Computed values

[PBE+D3(BJ)] rutile germania (space group P4₂/mnm), at 8 GPa (remark: doubtful): stiffness matrix element C12 = 221.8 GPa, stiffness matrix element C33 = 555.7 GPa [experiment: GeO2 (P42/mnm) at ambient pressure: C12 = 188.2 GPa (single crystal, ultrasonics), C33 = 599.4 GPa (single crystal, ultrasonics)]
[PET-MAD-S 1.6+D3(BJ) (machine-learned potential)] SnSi₂CGe₂ (space group P3m1): stiffness matrix element C44 = 47.28 GPa, ν_VRH = 0.244, Vickers hardness (empirical model) = 8.319 GPa, polycrystalline longitudinal sound velocity = 5.825 km s⁻¹, isotropic aggregate V_S = 3.391 km s⁻¹, Debye characteristic temperature from elastic data = 418.4 K
[DFT (PBE)] WReSe₄, ultrathin sheet: density of electronic states g(E) within roughly 0.2 eV on either side of the Fermi level = 0.417 states/eV per atom
[PBE+D4] TlGaSSe (space group P-6m2), -2% uniaxial strain along [1-100]: calculated bandgap = 0.00 eV
[HSE06@PBE] NbPO₅ (niobium oxide phosphate) (space group P4/nmm): calculated bandgap = 5.31 eV
[DFT (PBEsol)] 6H-zinc sulphide (space group P6₃mc), -0.8% biaxial strain in the (0001) plane: calculated E_g^dir = 2.124 eV [experiment: unstrained ZnS (6H, P63mc): band gap = 3.84 eV]
[DFT (LDA)] YFe₂B₂ (space group I4/mmm), -1.5% biaxial strain in the (100) plane: density of electronic states g(E) within roughly 0.2 eV on either side of the Fermi level = 0.740 states/eV per atom, spin polarisation of the electronic states near the Fermi level = -45.25 %, highest spin moment of any atom = 0.752 μ_B
[DFT (PBE)] Pt3Zn3Sn2 (space group Pmm2), -2% biaxial strain in the (010) plane: average volume per atom = 17.9 Å3/atom
[HSE06@PBE] ordered As₂S₂Te₀.₅Se₀.₅ (space group Imm2), +3% uniaxial strain along [100]: calculated E_g^dir = 2.288 eV
[DFT (PBEsol)] MnFeNi₂ (space group Cmmm): maximum distance from Mn to its first-shell neighbors = 2.488 Å
[DFT (r2SCAN)] IrHf2TaO8 (space group Cmm2): calculated bandgap = 1.11 eV
[DFT (PBE)] VTi3Si4 (space group Pmmm): density of electronic states g(E) within roughly 0.2 eV on either side of the Fermi level = 0.643 states/eV per atom
[DFT (PBEsol)] rock salt scandium phosphide: average volume per atom = 18.1 Å3/atom [experiment: volume = 18.74 Å³/atom (diffraction)]
[DFT (r2SCAN)] PtFeNiAl (space group F-43m): density of electronic states g(E) within roughly 0.2 eV on either side of the Fermi level = 0.806 states/eV per atom, mean carrier speed at the Fermi energy = 3.502 10⁵ m/s, spin polarisation of the electronic states near the Fermi level = -52.59 %, highest spin moment of any atom = 3.174 μ_B
[PET-MAD-S 1.6 (machine-learned potential)] ordered Zr₀.₅Ti₁.₅VN₃ (space group Pmm2): lowest optical-branch frequency at the BZ center (negative for an imaginary mode) = -128.4 cm⁻¹
[DFT (PBE)] YGaAl4N6 (space group Cm), +3% biaxial strain in the (100) plane: electron effective mass = 0.26 m₀